First-principles data

rVV10 gives NiI2 (C2/m) (-0.8% uniaxial strain along [100]) a cell volume per atom of 30 Å³/atom.
LDA predicts that LaYCu2Sb4 (P4mm) has a DOS within ~0.2 eV of E_F of 0.298 states/eV per atom.
GGA-PBE predicts that SiO₂ (silica) (I4₁/amd) (-1.6% strain applied along the [100] axis) has a cell volume per atom of 9 Å³/atom. Measurements on unstrained SiO2 (P3121) find a volume of 12.56 Å³/atom (diffraction).
Stillinger-Weber (force field) gives Cd₃STe₂ (Cm) (+2.4% (001) biaxial strain, out-of-plane dimension fixed) a strain energy per atom of 12.05 meV per atom and a mean in-plane stress σ_∥ (positive = tensile) of 2.519 GPa.
r²SCAN predicts that Cu₂ZnPbS₄ (I4̄2m) has a D_calc of 5.311 g/cm3, an avg. NN distance r_NN of 2.339 angstrom, a cell length a of 5.507 angstrom, a unit-cell edge length c of 10.88 angstrom and a minimum nearest-neighbour distance for Pb of 2.596 angstrom.
PBE+D3(BJ) gives ordered GaSe₀.₇₅S₀.₂₅ (P3m1) an avg. NN distance r_NN of 2.436 angstrom, a cell length a of 3.725 angstrom, a unit-cell edge length c of 15.81 angstrom and an average of the 4 shortest interatomic distances from the Ga site of 2.443 angstrom.
GGA-PBEsol predicts that BaY2CoO5 (Immm) has a cell volume per atom of 13 Å³/atom. Experiment gives BaY2CoO5 (Pnma) a volume of 13.78 Å³/atom (diffraction).
GGA-PBEsol predicts that ordered ScIn₀.₅Ga₀.₅Se₃ (R3) (+1% biaxial strain parallel to (0001)) has a theoretical bandgap energy of 1.0 eV.
SevenNet-0 (machine-learned potential) predicts that W₂MoCrN₄ (P3̄m1) has a lowest optical phonon frequency at Γ (imaginary shown as negative) of -138.6 cm-1.
GW (G0W0 from PBEsol) predicts that ordered Al₀.₅In₀.₅N (R3̄m) (+1.5% strain applied along the [0001] axis) has a theoretical E_g (direct) of 3.377 eV. Experiment gives Al0.5In0.5N (alloy, wurtzite, P63mc) an optical gap of 2.56 eV (film, sputtered on sapphire, degenerate n-type 10^20-10^21 cm-3, Burstein-Moss shifted).
GGA-PBE gives ordered Sn₀.₅Si₀.₅C (P6₃mc) (under +1.5% shear between [11̄00] and [0001]) an avg. NN distance r_NN of 1.965 angstrom, a minimum first-shell coordination distance d_min of C of 1.872 angstrom and a maximum distance from C to its first-shell neighbors of 2.213 angstrom.
PET-OMat-S (machine-learned potential) predicts that ordered Sn₀.₇₅Ge₀.₂₅Te (R3m) (+2.4% biaxial strain parallel to (101̄0)) has a strain energy per atom of 4.633 meV per atom and a mean in-plane stress σ_∥ (positive = tensile) of 0.949 GPa.
LDA predicts that ordered PbHf₀.₅Zr₀.₅O₃ (P4mm) (+2% biaxial strain parallel to (100)) (remark: doubtful) has a hole conductivity effective mass (directional harmonic mean) of 0.590 m_0.
GGA-PBEsol predicts that Ba₂FeTaO₆ (barium iron tantalate) (P4/mmm) (-4.5% strain applied along the [110] axis) (remark: not the ground state) has a net spin moment of 0.4 μB/atom.
r²SCAN gives La₂Au₂GeIn (P3m1) (+2% strain applied along the [11̄00] axis) a cell volume per atom of 25 Å³/atom.
GGA-PBEsol gives MnPbSTe (R3m) (remark: not the ground state) a D_calc of 5.436 g/cm3, an avg. NN distance r_NN of 2.546 angstrom, a cell length a of 4.573 angstrom, a unit-cell edge length c of 21.34 angstrom and an average of the 4 shortest interatomic distances from the Mn site of 2.642 angstrom.